Simulation summary

At the PBE level, Mg2GeSiO6 [R3] shows a computed smallest direct gap of 5.032 eV.

According to LDA, TiGeSi2O8 [Immm] ((100) in-plane biaxial strain of -2%) has a conduction-band effective mass of 1.04 m_e.

At the PBEsol level, CoBaSO [Cmcm] (spins antiparallel between neighbouring (001) planes) shows a maximum spin magnetic moment on a single atom of 1.902 Bohr magnetons and an energy relative to the ferromagnetically initialized state of -78.91 meV per Co atom. In the lab, CoBaSO (Cmcm) shows an ordered moment of 2.75 μB (for Co, at 3.5 K, by neutron diffraction, on a powder).

At the B3LYP level, FeMgF4 [Cmmm] (uniaxial strain ∥ [001]: -2.25%, transverse dimensions constant) shows a maximum spin magnetic moment on a single atom of 3.729 Bohr magnetons.

At the r²SCAN level, spinel Cr2CoO4 [Fd-3m] shows a formation energy from the elements of -2.14 eV per atom. When Cr2CoO4 (Fd-3m) is measured, the formation enthalpy is -1430 kJ/mol (298 K, thermochemical tables).

At the PBE0 level, chalcopyrite GaCuTe2 (+1.6% equibiaxial strain in (001), other strain components zero) shows a computed band gap of 1.58 eV. As measured, unstrained GaCuTe2 (chalcopyrite, I-42d) has a band gap of 1.18 eV.

At the HSE06 level, B-type Y2O3 shows a computed smallest direct gap of 5.864 eV. Experimentally, Y2O3 (Ia-3) has a band gap of 5.6 eV (approximate value).

According to PBE, Al8AgCuNi2Pt4 [Imm2] ((001) in-plane biaxial strain of +3%) has a largest Al–ligand distance in the first coordination shell of 3.331 angstrom and a strain perpendicular to the (001) plane of -4.109 %.

According to PET-OMAD-S (machine-learned potential), TaPtAl2 [I4/mmm] has a formation energy from the elements of -0.29 eV per atom.

At the mBJ level, ScBiAl2O6 [R3] (-1.6% uniaxial strain along [0001]) shows a computed band gap of 3.84 eV.

At the PET-MAD-S 1.6 (machine-learned potential) level, GaInAsSb [Pm] shows a mean atomic volume of 28.7 Å3/atom.

According to PBEsol, phenacite-type Ge3N4 has a mean atomic volume of 12.4 Å3/atom.